{"compound": "In2TeSe", "space_group": "P63mc", "method": "rev-vdW-DF2", "atomic volume [Å^3/atom]": 33.2}
{"compound": "NbFe3Te4", "space_group": "P-43m", "method": "GGA-PBEsol", "atomic volume [Å^3/atom]": 24.5}
{"compound": "Pb2CdBr6", "space_group": "P-31m", "system": "-0.5% uniaxial strain along [11-20]", "method": "DFT-LDA", "atomic volume [Å^3/atom]": 29.9}
{"compound": "LiMgLa2Ru2Si4", "space_group": "C222", "method": "SevenNet-l3i5 (machine-learned potential)", "atomic volume [Å^3/atom]": 18.3}
{"compound": "Pb4Hg2Se5Te", "space_group": "P-3m1", "method": "r2SCAN+SOC", "atomic volume [Å^3/atom]": 28.0}
{"compound": "In4Hf2SiO12", "space_group": "P1", "method": "PET-MAD-S 1.6 (machine-learned potential)", "atomic volume [Å^3/atom]": 11.7}
{"compound": "HfRh4Ag2Si", "space_group": "P4/mmm", "method": "optB88-vdW", "atomic volume [Å^3/atom]": 15.3}
{"compound": "Mg5Ir6Al", "space_group": "Immm", "method": "PET-OMat-S (machine-learned potential)", "atomic volume [Å^3/atom]": 14.9}
{"compound": "PdCo3SiGe3", "space_group": "Cm", "method": "r²SCAN", "atomic volume [Å^3/atom]": 13.5}
{"compound": "B2PSb", "space_group": "Pmc21", "method": "GGA-PBEsol", "atomic volume [Å^3/atom]": 14.4}
{"compound": "Zr4RuAlC2", "space_group": "P-6m2", "system": "at 4 GPa", "method": "r²SCAN", "atomic volume [Å^3/atom]": 16.1}
{"compound": "MgCd2ZnTe4", "space_group": "P3m1", "method": "r²SCAN", "atomic volume [Å^3/atom]": 33.2}
{"compound": "Y4SeO2", "space_group": "R-3m", "system": "-0.5% biaxial strain in the (11-20) plane", "method": "GGA-PBEsol", "atomic volume [Å^3/atom]": 18.8}
{"compound": "TiCoSi", "space_group": "Pnma", "system": "-1% uniaxial strain along [100]", "method": "GGA-PBEsol", "atomic volume [Å^3/atom]": 12.6}
{"compound": "CaB2O4", "space_group": "I4/m", "method": "r2SCAN+D3(BJ)", "atomic volume [Å^3/atom]": 9.6, "experiment": "CaB2O4 (Pccn): volume = 10.35 Å³/atom (diffraction)"}
{"compound": "rock-salt CdTe", "space_group": "Fm-3m", "system": "+0.8% uniaxial strain along [001]", "method": "CHGNet 0.3.0 (machine-learned potential)", "atomic volume [Å^3/atom]": 28.9, "experiment": "unstrained CdTe (F-43m): volume = 34.01 Å³/atom (diffraction)"}
{"compound": "MgHg4S2Se3", "space_group": "R3m", "system": "-2.25% biaxial strain in the (0001) plane", "method": "BEEF-vdW", "atomic volume [Å^3/atom]": 28.4}
{"compound": "V5ReRu4", "space_group": "P4/mmm", "method": "optPBE-vdW", "atomic volume [Å^3/atom]": 13.7}
{"compound": "Fe4PtNi", "space_group": "P6/mmm", "system": "+2% biaxial strain in the (0001) plane", "method": "GGA-PBEsol", "atomic volume [Å^3/atom]": 11.8}
{"compound": "ScTiPbN", "space_group": "P-3m1", "system": "P-3m1 order with 0% unlike pairs", "method": "MACE-MPA-0 (machine-learned potential)", "atomic volume [Å^3/atom]": 16.7}
{"compound": "Sr3MoO6", "space_group": "P21/c", "system": "+2% biaxial strain in the (100) plane", "method": "CHGNet 0.3.0 (machine-learned potential)", "atomic volume [Å^3/atom]": 15.5}
{"compound": "CoPt7", "space_group": "Fm-3m", "system": "+1% biaxial strain in the (001) plane", "method": "HSE", "remark": "doubtful", "atomic volume [Å^3/atom]": 15.0}
{"compound": "MgTi2O4", "space_group": "Fd-3m", "method": "GGA-PBEsol", "atomic volume [Å^3/atom]": 10.7}
{"compound": "Ti4CoCu", "space_group": "P4/mmm", "system": "-1% biaxial strain in the (110) plane", "method": "PET-OMat-S (machine-learned potential)", "atomic volume [Å^3/atom]": 14.7}
{"compound": "TaPd8", "space_group": "I4/mmm", "method": "GFN1-xTB (tight binding)", "atomic volume [Å^3/atom]": 15.1}
{"compound": "Ba3Mo2O9", "space_group": "R-3m", "method": "vdW-DF-cx", "atomic volume [Å^3/atom]": 13.9}
{"compound": "Cu2Ag3Sn", "space_group": "Cmmm", "method": "PET-OMAD-S (machine-learned potential)", "remark": "doubtful: it relaxed to a cell whose proportions differ from the given one's by over 8%", "atomic volume [Å^3/atom]": 15.8}
{"compound": "RhCoNi2Ag2", "space_group": "Cm", "method": "GGA-PBEsol", "atomic volume [Å^3/atom]": 13.1}
{"compound": "Mg2Cd3S4Se", "space_group": "I-4m2", "method": "PET-OMat-S (machine-learned potential)", "atomic volume [Å^3/atom]": 25.7}
{"compound": "Hf2Pt3", "space_group": "Cmcm", "method": "PET-MAD-S 1.6 (machine-learned potential)", "atomic volume [Å^3/atom]": 17.6}
{"compound": "W2S2SeTe", "space_group": "P3m1", "system": "-2% biaxial strain in the (0001) plane", "method": "rev-vdW-DF2", "atomic volume [Å^3/atom]": 19.6}
{"compound": "ScPd6Te", "space_group": "P4/mmm", "method": "DFT-LDA", "atomic volume [Å^3/atom]": 15.4}